Within r2SCAN, NaBaAgSnTeS3 (P1) is found to have a formation energy of -1.09 eV/atom.
Within r²SCAN+rVV10, orthorhombic Ga3AlAs2Sb2 (Pmm2) is found to have a formation energy of -0.31 eV/atom.
monoclinic W4Nb3Mo (Cm) was studied in PBEsol, where its cell volume per atom equals 16.2 Å3/atom.
B1 SrO (-0.5% [110] uniaxial strain) was studied in SG4, where its cell volume per atom equals 16.9 Å3/atom. Experimentally, unstrained SrO (Fm-3m) has a volume of 17.19 Å³/atom (298 K, diffraction).
Within r2SCAN, trigonal CsRbLiGaH6 (P3m1) is found to have a static dielectric constant κ of 8.3.
Within r²SCAN+D3(BJ), triclinic H3BOF4 (P-1) (at 1.5 GPa) is found to have a unit cell dimension b of 5.880 angstrom, a c-axis length of 6.099 angstrom, a volumetric mass density of 2.370 g/cm3, an average nearest-neighbour interatomic distance of 1.217 angstrom, a shortest F–neighbor distance in the first coordination shell of 1.371 angstrom and a longest F–X distance (X = first-shell neighbor) of 1.606 angstrom. As measured, H3BOF4 (P-1) has a = 4.758, b = 6.047, c = 6.352 Å (on the paper's own axes).
hexagonal Ti4InO2S (P-6m2) was studied in r²SCAN+rVV10, where its formation energy equals -1.76 eV/atom.
monoclinic Ag2HgGeSSe3 (Cm) (ε_biax = -0.5% in the (001) plane) was studied in PBEsol, where its cell volume per atom equals 24.8 Å3/atom.
Within PBEsol, tetragonal Sc2PdAg (P4/mmm) is found to have a ⟨ρλ⟩ (orientational average) of 7.947 10⁻¹⁶ Ω m², a ρλ perpendicular to the c-axis of 7.751 10⁻¹⁶ Ω m², a (ρλ)_c of 8.370 10⁻¹⁶ Ω m², a ν_VRH of 0.362, a longitudinal acoustic velocity (polycrystalline average) of 4.646 km s⁻¹ and an aggregate shear-wave velocity VS of 2.162 km s⁻¹.
Within HSE06, tetragonal WPd2 (I4/mmm) (remark: doubtful: it includes the strain energy of another functional's geometry) is found to have a formation energy of 0.07 eV/atom.
rhombohedral YWN3 (R3c) (-3% [11-20] uniaxial strain) was studied in r2SCAN, where its ΔE vs. the undeformed cell equals 6.387 meV per atom and its tension-positive uniaxial stress equals -6.143 GPa.
Within revPBE0, monoclinic CdZn3Se2Te2 (Cm) (ε_biax = +3.6% in the (001) plane) is found to have a theoretical VBM–CBM gap of 2.00 eV.
trigonal CrGa2S4 (P-3m1) (ε_biax = +1.5% in the (0001) plane) was studied in rVV10, where its cell volume per atom equals 21.3 Å3/atom.
monoclinic RuPSe (P2_1/c) (at 12 GPa) was studied in optPBE-vdW (remark: without LO-TO splitting), where its highest-frequency Γ mode without LO–TO splitting equals 410 cm^-1.
tetragonal SrFePtP2 (I-4m2) was studied in PBEsol, where its elastic stiffness c33 equals 107.5 GPa, its elastic stiffness c44 equals 28.13 GPa, its ν_VRH equals 0.300, its longitudinal acoustic velocity (polycrystalline average) equals 4.542 km s⁻¹, its aggregate shear-wave velocity VS equals 2.429 km s⁻¹ and its Debye temperature (elastic) equals 312.1 K.
cubic HfScZn2 (Fm-3m) (lattice fixed to that of HfTiZn2) was studied in r2SCAN, where its electronic density of states near the Fermi level (within about 0.2 eV) equals 0.794 states/eV per atom, its Fermi velocity averaged over the Fermi surface equals 2.726 10⁵ m/s, its free-carrier plasma energy averaged over all directions equals 3.477 eV and its ⟨ρλ⟩ (orientational average) equals 14.32 10⁻¹⁶ Ω m².
Within PBEsol, LaVO4 (I41/a) is found to have a formation energy of -3.06 eV/atom.
Within LDA, rhombohedral Zr2Cu3Si (R-3m) (lattice fixed to that of Zr2Rh3Si) is found to have a theoretical VBM–CBM gap of 0.00 eV.
LuNbO4 (P2/c) was studied in DD-r²SCANH, where its theoretical VBM–CBM gap equals 5.73 eV.
B2NP (P-4m2) (at 2 GPa) was studied in HSE06, where its lowest Γ-point phonon frequency excluding acoustic modes (imaginary reported as negative) equals 433.4 cm^-1.
Within r2SCAN, monoclinic SrMoF6 (C2/m) (remark: doubtful: it relaxed to a cell whose proportions differ from the given one's by over 8%; without LO-TO splitting) is found to have a highest-frequency Γ mode without LO–TO splitting of 625 cm^-1.
FeB-type HfSi (applied [010]–[100] shear of +3.38%) was studied in PET-MAD-S 1.6 (machine-learned potential) (remark: without LO-TO splitting), where its highest-frequency Γ mode without LO–TO splitting equals 423 cm^-1.
Within r²SCAN+D3(BJ), orthorhombic SiTe2 (Ibam) (at 6 GPa) is found to have a cell volume per atom of 26.6 Å3/atom.
Within AM05, orthorhombic Mn2SnSe4 (Cmmm) is found to have a net magnetization of 0.00 Bohr magnetons per atom.